Computed values

r2SCAN run on zirconium cobalt sulfide Zr2CoS (No. 11), no spin finished: V/N = 16.2 A^3/atom
r2SCAN+rVV10 run on cesium copper selenide CsCu3Se2 (No. 12) finished: V/N = 21.1 A^3/atom
r2SCANh run on cesium actinium tin oxide CsAcSnO4 (No. 107) finished: V/N = 16.5 A^3/atom
r2SCAN run on sodium lithium gold oxide Na3Li2Au3O4 (No. 1) finished: V/N = 15.9 A^3/atom
rev-vdW-DF2 run on gallium tin bromide Ga2SnBr8 (No. 12) finished: V/N = 34.1 A^3/atom
r2SCAN run on Eu2HfO5 (Cc) finished: V/N = 14.2 A^3/atom
PBE run on Ag(BF4)F (No. 85) finished: V/N = 13.8 A^3/atom [experiment: volume = 12.86 Å³/atom (diffraction)]
r2SCAN run on Zr-Ru-Sn compound Zr6RuSn2 (No. 189) finished: V/N = 21.9 A^3/atom
PBE run on Cs3U3Se2S4 (C2/m) finished: V/N = 30.9 A^3/atom
r2SCAN run on cesium zinc manganese fluoride Cs2ZnMnF6 (No. 225) finished: V/N = 15.5 A^3/atom
r2SCAN run on V6O13 (Fmmm) finished: V/N = 11.3 A^3/atom [experiment: V6O13 (Pc): volume = 11.52 Å³/atom (95 K, diffraction)]
r2SCAN+rVV10 run on AlTcI3Cl4 (No. 186) finished: V/N = 29.4 A^3/atom
r2SCAN run on scandium manganese iron phosphide ScMn3Fe3P4 (No. 187) finished: V/N = 12.4 A^3/atom
r2SCAN run on titanium gallium boride Ti3GaB2 (No. 25) finished: V/N = 12.2 A^3/atom
r2SCAN run on BeCN2 (No. 7) finished: V/N = 9.3 A^3/atom
r2SCAN run on europium molybdenum oxide Eu2MoO6 (No. 121) finished: V/N = 15.0 A^3/atom
PBE run on α-ZnAl2S4 finished: V/N = 18.3 A^3/atom [experiment: volume = 17.88 Å³/atom (diffraction)]
r2SCAN+rVV10 run on La4I9Br3 (No. 1) finished: V/N = 37.3 A^3/atom
r2SCAN run on Ba-Al-Sn compound Ba3Al2Sn2 (No. 71) finished: V/N = 36.1 A^3/atom [experiment: volume = 35.41 Å³/atom (diffraction)]
r2SCAN+U run on thallium vanadium molybdenum chloride TlVMoCl6 (No. 156) finished: V/N = 30.3 A^3/atom
r2SCAN+U run on cesium lithium manganese oxide CsLiMnO3 (No. 51) finished: V/N = 14.8 A^3/atom
r2SCAN run on Y-Co-Ni compound YCo3Ni2 (No. 191) finished: V/N = 13.6 A^3/atom
r2SCAN run on barium bismuth fluoride Ba2BiF (No. 122) finished: V/N = 35.1 A^3/atom
PBE run on monoclinic ZnWO4 finished: V/N = 11.4 A^3/atom [experiment: volume = 11.07 Å³/atom (293 K, diffraction)]